Formula  Space group  Case  Functional  Remark  Result  experiment
Pd5AgS  P4/mmm  -  DFT (LDA)  -  formation energy -0.2 eV/atom  -
SrPdCd  P-6m2  -  r2SCAN+SOC  -  volume 26 Å³/atom  -
CsRb3Br3I  Amm2  -  evGW0@r2SCAN  -  calculated band gap 6.6 eV  -
Li2AgPO4  I-42m  -  DFT-PBEsol  -  volume 11 Å³/atom  -
NbCo2Zn  Fm-3m  -  PET-OMat-S (machine-learned potential)  without LO-TO splitting  highest zone-center phonon frequency 224 cm-1  -
NiLi7  Fm-3m  -  DFT-PBEsol  -  formation energy 0.1 eV/atom  -
BaInBi  P3m1  -  PET-MAD-S 1.6 (machine-learned potential)  -  volume 38 Å³/atom  -
Mo8Pd  I4/mmm  -  DFT-r2SCAN  -  volume 16 Å³/atom  -
MoSi2-type Ti2Pd  -  ε_[100] = -2.25%, uniaxial  DFT-r2SCAN  -  lowest optical phonon at the zone centre (negative if imaginary) 151.3 cm⁻¹  -
Ti2GaN  R3m  -  MACE-MPA-0 (machine-learned potential)  -  elastic constant C44 91.27 GPa; Poisson's ratio (Hill average) 0.234; longitudinal speed of sound in a polycrystal 6.960 km/s; transverse speed of sound in a polycrystal 4.100 km/s; elastic Debye temperature 573.9 K  -
LiRuF6  P312  (11-20)-plane biaxial strain: +3%, cell clamped out of plane  DFT-HSE06  -  lowest optical phonon at the zone centre (negative if imaginary) 87.41 cm⁻¹  -
PtSe2I6  P-1  -  rev-vdW-DF2  -  volume 37 Å³/atom  -
Sr2YBiO6  C2/m  -  MACE-MPA-0 (machine-learned potential)  -  shear modulus (Hill average) 53.76 GPa; Young's modulus (Hill average) 139.4 GPa; Poisson's ratio (Hill average) 0.296; longitudinal speed of sound in a polycrystal 5.513 km/s; transverse speed of sound in a polycrystal 2.967 km/s; elastic Debye temperature 395.8 K  -
YFe2GeSi  I4mm  +1.5% equibiaxial strain in (001)  MACE-MPA-0 (machine-learned potential)  -  lowest optical phonon at the zone centre (negative if imaginary) 112.0 cm⁻¹  -
Zr2S3Se  Pm  -  DFT-HSE06  -  mean electron effective mass 0.61 m_e  -
Hf2Ta2CN3  P3m1  -  DFT-r2SCAN  -  density 14.29 g/cm³; mean distance to the nearest neighbour 2.211 Å; lattice constant a 3.076 Å; lattice constant c 10.97 Å; mean distance from the Ta site to its 6 nearest neighbours 2.225 Å  -
YGa  Cmcm  -  DFT-r2SCAN  -  lattice constant a 4.342 Å; lattice constant b 10.84 Å; lattice constant c 4.065 Å; density 5.508 g/cm³; mean distance to the nearest neighbour 2.827 Å; mean distance from Ga to its 2 nearest neighbours 2.603 Å  a = 4.302, b = 10.86, c = 4.073 Å (diffraction, on the paper's own axes)
Li2Cu2TiS4  I-42m  -  PET-MAD-S 1.6 (machine-learned potential)  -  formation energy -1.2 eV/atom  -
Hf2VNbN4  P3m1  on the lattice of Hf2TaNbN4  DFT-PBEsol  -  density of states within about 0.2 eV of the Fermi level 0.414 states/eV per atom  -
platinum digermanide  Fm-3m  same cell size and shape as PtSn2  DFT-r2SCAN  -  density of states within about 0.2 eV of the Fermi level 0.483 states/eV per atom; Drude plasma energy (mean over directions) 6.017 eV; resistivity times mean free path, ρλ (mean over directions) 11.71 10⁻¹⁶ Ω m²  -
rock-salt SnTe  Fm-3m  -  DFT (LDA)  -  longitudinal speed of sound in a polycrystal 3.762 km/s; transverse speed of sound in a polycrystal 2.229 km/s; elastic Debye temperature 235.9 K  longitudinal speed of sound = 3.23 km/s (298 K), transverse speed of sound = 1750 m/s (ultrasonic pulse echo), Debye temperature = 139 K (high-temperature constant value)
Sr2Ag  Pnnm  under an applied pressure of 1 GPa  DFT-PBEsol  -  density of states within about 0.2 eV of the Fermi level 0.692 states/eV per atom  -
CaAl2Si2  P63/mmc  -  DFT-PBEsol  -  formation energy -0.3 eV/atom  -
Pb3SnS4  R-3m  -  DFT-HSE06  -  calculated band gap 0.5 eV  -
HfZrBi2S2  Imm2  -  v2-sregTM  -  density of states within about 0.2 eV of the Fermi level 0.259 states/eV per atom  -
Ti3NbRu  R3m  -  PET-OMat-S (machine-learned potential)  -  bulk modulus 142 GPa  -
LiY4Zn2Al  R-3m  -  SG4  -  formation energy -0.3 eV/atom  -
TaW4  R-3m  -1% equibiaxial strain in (11-20)  HISS  -  volume 16 Å³/atom  -
MgZn6O7  R3m  -  PET-OMat-S (machine-learned potential)  -  elastic constant C44 36.48 GPa; Poisson's ratio (Hill average) 0.348; longitudinal speed of sound in a polycrystal 6.005 km/s; transverse speed of sound in a polycrystal 2.897 km/s; elastic Debye temperature 419.2 K  -
Ti6InGaN2  Fm-3m  -  DFT (LDA)  -  density of states within about 0.4 eV of the Fermi level 1.046 states/eV per atom; highest zone-centre vibration of the computed cell 654.9 cm⁻¹  -
Hg5Zn2Te7  I-4m2  -  Stillinger-Weber (force field)  -  shear modulus (Hill average) 15.62 GPa; Young's modulus (Hill average) 42.01 GPa; elastic constant C11 71.05 GPa; elastic constant C12 29.53 GPa; elastic constant C13 36.26 GPa; elastic constant C33 60.45 GPa  -
KLaSnF6  P3  -  DFT-PBEsol  -  bulk modulus 52 GPa  -